Calculated properties

Calculations on Y₂PTe₂O (No. 164) with PBE yield a N(E) within ~0.2 eV of E_F of 0.574 states/eV per atom. With PBE, we obtain for silicon(IV) oxide (No. 180) (+1% (0001) biaxial strain) a calculated band gap of 5.50 eV. Experiment gives unstrained SiO2 (phase not stated) a band gap of 9.0 eV (300 K). Calculations on cubic perovskite CsHgF₃ (+2% (001) biaxial strain) with PET-MAD-S 1.6 (machine-learned potential) yield a volume of 19.7 Å³ per atom. In the lab, unstrained CsHgF3 (Pm-3m) shows a volume of 19.09 Å³/atom (diffraction). With r2SCAN+rVV10, we obtain for Ge2SiC (P-6m2) (at 2 GPa) a volume of 20.0 Å³ per atom. With PBE, we obtain for nickel monosilicide (No. 221) (at the lattice parameters of NiAl) a N(E) within ~0.2 eV of E_F of 0.389 states/eV per atom, an average electron speed at the Fermi level of 6.429 10⁵ m/s and a maximum atom-resolved spin moment of 0.000 μB. Calculations on L12 NaPb₃ with LDA (remark: doubtful: the k-mesh, or the interpolation on it, may be too coarse) yield a N(E) within ~0.2 eV of E_F of 0.500 states/eV per atom. With PBE+U, we obtain for GdCr₄Al₈ (No. 139) a magnetic moment of 0.00 μB per atom. Calculations on Na₄BaS₂Br₂ (No. 123) with PBEsol yield a volume of 31.1 Å³ per atom. Calculations on h-boron nitride (-2.4% [11̄00] uniaxial strain) with SCAN yield an electron effective mass of 0.54 m_e. With PBE, we obtain for ZrSi₆C₇ (No. 160) a density ρ of 3.614 g cm⁻³, a mean distance to the closest neighbouring atom of 1.919 Å, a unit-cell parameter a of 3.150 Å, a unit cell dimension c of 55.16 Å and an average distance from the Zr site to its 4 nearest neighbors of 2.132 Å. Calculations on TiMoP (No. 31) (+1.2% (001) biaxial strain) with PET-MAD-S 1.6 (machine-learned potential) yield a volume of 14.5 Å³ per atom. With HSE06@PBE, we obtain for pyrochlore cadmium pyroantimonate (-2% (001) biaxial strain) a calculated minimum direct band gap of 2.127 eV. Calculations on Zr₂CrCN₂ (No. 164) with PET-OMat-S (machine-learned potential) yield a B_0 of 242 GPa. Calculations on LuVHg (No. 42) with PBEsol yield a Debye temperature from elastic constants of 207.9 K. Calculations on SrMgCuP₂ (No. 156) with PBE yield an E_form of -0.67 eV per atom. Calculations on ordered In₀.₃₇₅Ga₀.₃₇₅Al₀.₂₅As (No. 156) (-1.2% (0001) biaxial strain) with PET-OMat-S (machine-learned potential) yield a volume of 25.4 Å³ per atom. With PBE, we obtain for ordered SnS₁.₂₅Se₀.₇₅ (No. 8) (biaxially strained by -1.5% in the (001) plane, cell otherwise fixed) an E_strained − E_unstrained of 3.367 meV atom⁻¹ and a half-trace of the in-plane stress tensor (compression negative) of -1.424 GPa. Calculations on yttrium orthochromite (No. 167) (biaxially strained by -1.5% in the (0001) plane, cell otherwise fixed) with PBE yield a mean distance to the closest neighbouring atom of 2.001 Å, a smallest first-neighbour distance of yttrium of 2.202 Å and a maximum first-shell bond length around yttrium of 2.202 Å. Calculations on SrSi6N8 (Imm2) (-3% uniaxial strain along [001]) with PBEsol (remark: doubtful) yield a hole eff. mass (directional harmonic avg.) of 1.731 m_e. Calculations on Ga₆AlAs₆Sb (No. 8) (under 4 GPa pressure) with PBEsol yield a calculated minimum direct band gap of 0.643 eV. Calculations on AgMnOsO₄ (No. 91) with PBE+U yield a magnetic moment of 0.29 μB per atom. Calculations on alpha-cristobalite germanium oxide (No. 92) (+1% (001) biaxial strain) with optB88-vdW yield a calculated band gap of 3.02 eV. Experiment gives unstrained GeO2 (amorphous) an optical gap of 5.6 eV (absorption edge, fused glass). With PBE, we obtain for K₂CuBiBr₆ (No. 225) a density ρ of 4.090 g cm⁻³, a mean distance to the closest neighbouring atom of 2.920 Å, a unit-cell parameter a of 11.05 Å and an average distance from the Br site to its 2 nearest neighbors of 2.762 Å. With PBE, we obtain for alpha-tungstic oxide (No. 129) (+3% [110] uniaxial strain) a volume of 14.3 Å³ per atom. As measured, unstrained WO3 (P4/nmm) has a volume of 13.83 Å³/atom (diffraction).